Simulation summary

Pd2CsO3 (space group R-3m, No. 166) (temperature: 300, mass of: Cs, mass: 23.0) was studied in Boltzmann equation in r2SCAN, with Cs's mass set to 23, where its relative coherence contribution to the lattice thermal conductivity at room temperature (BTE, r2SCAN, one element's mass changed) equals 1.94 %, its Γ_4ph/Γ_total of heat-carrying phonons at room temperature (r2SCAN, BTE, mass of one element changed) equals 8.4 %, its mean free path above which phonons carry half of the heat at room temperature (Boltzmann transport equation, r²SCAN, altered mass for one element) equals 59.5 nm, its a-axis lattice thermal conductivity κ_lat at room temperature with mass substitution on one element (r2SCAN, phonon BTE) equals 15.83 W/m-K, its b-axis lattice thermal conductivity at room temperature (BTE, r2SCAN) with the atomic mass of one element changed equals 15.83 W/m-K and its κph ∥ c (300 K, phonon BTE, DFT-r2SCAN, modified mass for one element) equals 3.16 W/m-K. wurtzite AlN (space group P63mc) was studied in DFT (r2SCAN), where its cell volume per atom equals 10.4 Å^3/atom. Measurements on it find a volume of 10.43 Å³/atom (diffraction). Within DFT (r2SCAN), FePrGe3 (space group I4mm, No. 107) (remark: 4f moments left out) is found to have a total magnetic moment per atom of 0.21 μB/atom. Within r2SCAN+U, Mg8Mn3O11 (space group R-3m) is found to have a ΔHf of -2.74 eV per atom. Within DFT (r2SCAN), Sc3GeSe2 (space group Immm, No. 71) is found to have a 300 K resistivity of 8-nm-wide square nanowires from r2SCAN, corrected for spin-orbit interaction where applicable of 30.0 μΩ·cm, a τ_Drude (300 K, r2SCAN, SOC-corrected where applicable) of 16.0 fs, a phonon-limited resistivity at 77 K from the Ziman formula (r2SCAN, including any spin-orbit correction) of 2.28 μΩ·cm, a plasma energy ħω_p calculated with r2SCAN, including any SOC shift of 3.95 eV, a phonon-limited TCR at room temperature (r2SCAN, including any SOC correction) of 0.379 % per K and an electrical resistivity anisotropy ratio (max/min) of 1.22. Within DFT (r2SCAN), AlInCd3O6 (space group R3m, No. 160) is found to have a total magnetic moment per atom of 0.00 μB/atom. CdBa2As2 (space group Cmc21, No. 36) was studied in Boltzmann equation in r2SCAN+rVV10, where its coherence fraction κC/(κP + κC) at room temperature from r2SCAN BTE calculations equals 6.00 %, its ratio of largest to smallest principal lattice thermal conductivity at room temperature from the phonon Boltzmann equation at the r²SCAN level equals 2.06, its smallest eigenvalue of the κL tensor at room temperature (r2SCAN-BTE) equals 1.03 W/m-K, its mean relative spectral width of the phonon modes at room temperature from Boltzmann transport theory at the r²SCAN level equals 2.30 % and its average lattice thermal conductivity at room temperature (r2SCAN+rVV10) equals 1.55 W/m-K. Within r2SCAN+rVV10, GaSrGeH (space group P3m1, No. 156) is found to have a ρ_calc of 5.08 g/cm^3, a decomposition energy (negative if stable) of -51 meV/atom and an atomisation energy per atom of 3.45 eV per atom. MgCsP (space group P4/nmm, No. 129) (temperature: 300) was studied in Boltzmann equation in r2SCAN+rVV10, where its orientation-averaged phonon thermal conductivity at room temperature from r²SCAN Boltzmann transport calculations equals 3.53 W/m-K, its smallest eigenvalue of the κL tensor at room temperature (r2SCAN-BTE) equals 1.51 W/m-K, its ratio of largest to smallest principal lattice thermal conductivity at room temperature from the phonon Boltzmann equation at the r²SCAN level equals 3.01, its mean relative spectral width of the phonon modes at room temperature from Boltzmann transport theory at the r²SCAN level equals 1.52 % and its coherence fraction κC/(κP + κC) at room temperature from r2SCAN BTE calculations equals 1.86 %. Within HSEsol, La2Zr2O7 (space group Fd-3m) is found to have a static dielectric constant of 27.0. When it is measured, the static permittivity is 25 (ceramic). β-tin monoselenide was studied in r2SCAN+rVV10, where its total magnetic moment per atom equals 0.00 μB/atom. HfZrTi2P2 (space group Pmc21) was studied in DFT (r2SCAN), where its cell volume per atom equals 16.3 Å^3/atom.